Simulation summary

Formula, Space group, System, Theory, Remark, Result, experiment
Al2 C5 Hf2 Ti2, "R-3m, No. 166", "neutral Hf vacancy, 33-atom simulation cell", HLE17, "doubtful: the average over energy may be far from the value at the Fermi level itself, and can even change the other way", electronic DOS in a window of about ±0.4 eV centered on the Fermi energy 0.222 states/eV per atom, -
N4 Ta1 W3 (11-20), "P-6m2, No. 187", 4.3 Å thick layer, r2SCAN+SOC, -, electronic DOS in a window of about ±0.2 eV centered on the Fermi energy 0.584 states/eV per atom, -
As4 Ti4 Zr3, "Immm, No. 71", -, HSE06, -, electronic DOS in a window of about ±0.4 eV centered on the Fermi energy 0.447 states/eV per atom, -
F6 Pd1 Zn2, "P-31m, No. 162", "neutral H in an interstitial position, 27-atom simulation cell", r²SCAN, -, largest displacement magnitude among host-lattice atoms 0.444 Å, -
Ga1 Si2 Y2 (100), "Immm, No. 71", 8.0 Å thick layer, r²SCAN, -, electronic DOS in a window of about ±0.2 eV centered on the Fermi energy 0.502 states/eV per atom, -
Mg6 S5 Se1, "C2/m, No. 12", -, r2SCAN+D3(BJ), doubtful, CBM effective mass 0.34 m_0, -
Mn2 N1 P1 Y1, "Cmcm, No. 63", "Lu on the Y site, substitution level 1/6", MACE-MPA-0 (machine-learned potential), -, ΔE_sub 0.01 eV, -
Al1 Pd5 Zn4, "P4/mmm, No. 123", -, BEEF-vdW, doubtful: it includes the strain energy of another functional's geometry, E_form -0.59 eV atom⁻¹, -
B2 C8 Hg1 N8, "P-3m1, No. 164", -, r2SCAN+D3(BJ), -, unit-cell edge length a 7.821 Å; unit-cell edge length c 5.896 Å, "a = 7.817, c = 6.017 Å"
Al1 Ba2 P1 Pt6 (11-20), "R-3m, No. 166", 6.5 Å thick layer, r²SCAN, -, work function Φ 4.31 eV, -
Cd1 Mg5 S1 Se5, "P31m, No. 157", -, PBEsol, -, v_t (polycrystal) 2.057 km s⁻¹; θ_D from the mean sound velocity 233.3 K, -
O2 Si1, "C2/m, No. 12", "C on the O site (site 8 of 8), substitution level 1/24", MACE-MPA-0 (machine-learned potential), -, ΔE_sub 7.87 eV, -
Cu2 P3 Zr2, "P-1, No. 2", "As on the P site (next to 4 Cu and 3 Zr), substitution level 1/12", r²SCAN, -, ΔE_sub 0.58 eV, -
Ca1 Pd3 Si2, "Imm2, No. 44", "Hf on the Ca site (site 2 of 2), substitution level 1/6", PBEsol, -, electronic DOS in a window of about ±0.4 eV centered on the Fermi energy 0.430 states/eV per atom, -
Cu1 Pd9 Pt2, "P4/mmm, No. 123", -, PBEsol, -, elastic stiffness c33 265.5 GPa; elastic stiffness c44 86.50 GPa; Poisson's ratio from the Hill-averaged bulk and shear moduli 0.368, -
Cl2 H1 Tl1, "P21/m, No. 11", "sheet, 3 monolayers", PBEsol, -, ionization potential (IP) 6.82 eV, -
Al2 As3 Ga4 Sb3, "P3m1, No. 156", "neutral Al vacancy (next to 3 As and 1 Sb), 36-atom simulation cell", r²SCAN, "doubtful: the moment doesn't fit the electron count, so bands are partly filled on this k-mesh", net μ_spin per cell 0.556 Bohr magnetons; maximum atom-resolved spin moment 0.124 Bohr magnetons, -
ordered Sr0.5Ca0.5AuSn (11-20), "P-3m1, No. 164", 9.6 Å thick layer, r²SCAN, doubtful: it includes the strain energy of another functional's geometry, surface energy σ 0.89 J/m^2, -
Ba3 Nb4 O12, "Im-3m, No. 229", "neutral O vacancy, 38-atom simulation cell", PBEsol, doubtful, electronic DOS in a window of about ±0.4 eV centered on the Fermi energy 0.255 states/eV per atom, -
C1 Ge2, "I41/amd, No. 141", "neutral O in an interstitial position, 30-atom simulation cell", HSE06, -, electronic DOS in a window of about ±0.4 eV centered on the Fermi energy 0.042 states/eV per atom, -
Pb3Sn2Se5, Immm, -, HSE06, -, volume 28.6 Å3/atom, -
Al4 Ir1 Ni2 Pt1 (100), "I4mm, No. 107", 6.1 Å thick layer, PBEsol, -, work function Φ 4.90 eV, -
Cs4Ca4AsPSb2, I4mm, -, r²SCAN, -, volume 40.0 Å3/atom, -
Al2 Ni6 Y3, "Im-3m, No. 229", "Zn on the Al site, substitution level 1/8", HSE06, -, electronic DOS in a window of about ±0.4 eV centered on the Fermi energy 0.411 states/eV per atom, -
Ca1 Sc4 Se5, "C2/m, No. 12", -, BEEF-vdW, -, electronic DOS in a window of about ±0.4 eV centered on the Fermi energy 0.521 states/eV per atom, -
Ag2 Bi1 P1 Sr2 (11-20), "P3m1, No. 156", 4.6 Å thick layer, HISS, -, CBM depth below vacuum 2.43 eV, -
In1 O3 Sc1, "R3, No. 146", -, optB86b-vdW, -, calculated largest energy gap near the Fermi level 3.071 eV; calculated gap between the highest occupied and lowest unoccupied levels 3.071 eV, -
Co4 Ga3 Mn1, "R-3m, No. 166", "Ge on the Ga site (14-fold site), substitution level 1/12", PBEsol, -, electronic DOS in a window of about ±0.4 eV centered on the Fermi energy 0.615 states/eV per atom; net μ_spin per cell 18.99 Bohr magnetons; maximum atom-resolved spin moment 2.957 Bohr magnetons, -
ScV2Ga4, I4/mmm, "(101) surface, 16.0 Å film", PBEsol, -, work function Φ 4.69 eV, -
CaCu5-type YCo5, -, -, LDA, -, net magnetic moment μ 1.11 Bohr magnetons per atom, saturation moment per atom = 1.35 μB
Br2 Cl1 Cr1, "C2/m, No. 12", "sheet, thickness 1 layer", LDA, -, ionization potential (IP) 6.38 eV, -
As1 B5 P2 Sb2 (100), "C2, No. 5", 15.3 Å thick layer, r²SCAN, -, surface energy σ 1.91 J/m^2, -